Calculated properties

Cs2PtCl6 (cesium chloroplatinate) in Fm-3m, #225 was studied in DFT-PBE, where its lowest q = 0 optical phonon frequency ν_opt (minus sign if imaginary) equals 42.34 cm-1, its average high-frequency dielectric constant equals 2.920, its static refractive index n(0) averaged over directions equals 1.709 and its double refraction (ne − no) equals 0.000. As measured, it has a refractive index of 1.757 (on a powder).
Within MACE-MPA-0 (machine-learned potential), BaPbFeBiO6 in F-43m, #216 is found to have a lowest q = 0 optical phonon frequency ν_opt (minus sign if imaginary) of -153.5 cm-1.